tetragonal TiEuO₃, -1.2% isotropic strain within the (001) plane by LDA => net spin moment 1.36 μB/atom; vs measured: unstrained TiEuO3 (I4/mcm): saturation moment per atom 1.386 μB (powder, in a saturating field, 1.3 K, saturation magnetisation above 1.4 T)
Sn₂Si₂CGe₃ in Amm2 by SevenNet-l3i5 (machine-learned potential) (remark: doubtful: it relaxed to a cell whose proportions differ from the given one's by over 8%) => volume 22.0 Å³/atom
WHfN₂ in P6̄m2 by r2SCAN => density of states N(E) averaged over approximately EF ± 0.2 eV 0.132 states/eV per atom
SnCu₂Ag in Pmm2 by r2SCAN => volume 15.7 Å³/atom
Mo2S3Se, sheet by PBE (remark: doubtful) => mh* (harmonic average over directions) 0.611 m₀
TaBiLaKO₆ in P4mm by LDA (remark: doubtful: it includes the strain energy of another functional's geometry) => enthalpy of formation -2.73 eV atom⁻¹
ReMo₃S₈ in Pmm2, -3% isotropic strain within the (010) plane by GFN1-xTB (tight binding) (remark: doubtful: it relaxed to a cell whose proportions differ from the given one's by over 8%) => computed VBM–CBM gap 0.00 eV
PbBiCa₆N₂ in Fm3̄m by r2SCAN+SOC => volume 23.4 Å³/atom
InB₄AsSb₄ in R3m by MACE-MPA-0 (machine-learned potential) => volume 20.6 Å³/atom
ZrTi2N3 in I4/mmm, +1% biaxial strain in the (001) plane by PBEsol => unit-cell parameter a 3.109 angstrom, lattice constant c 12.95 angstrom, mass density 6.076 g/cm³, avg. NN distance rNN 2.088 angstrom, shortest center-to-vertex distance in the Zr coordination polyhedron 2.198 angstrom, longest Zr–X distance (X = first-shell neighbor) 2.207 angstrom
ordered AlP₀.₆As₀.₄ in R3m, under uniaxial strain of -1% in the [0001] direction by PBE => mean lateral strain ε_lat 0.205 %
A15 V3Au in Pm-3n by PBEsol => density of states N(E) averaged over approximately EF ± 0.2 eV 1.765 states/eV per atom
NbSiC2 in P3m1, +1.5% uniaxial strain along [1-100], other dimensions held by AM05 => density of states N(E) averaged over approximately EF ± 0.4 eV 0.409 states/eV per atom
HfBaCCl in R3m by LDA => density of states N(E) averaged over approximately EF ± 0.2 eV 0.379 states/eV per atom, mean Fermi velocity ⟨vF⟩ 4.772 10⁵ m/s
ZrSiC2 in R3m by rSCAN => volume 13.3 Å³/atom
Cs3K3FeO4 in P63mc by r2SCAN => net spin moment 0.00 μB/atom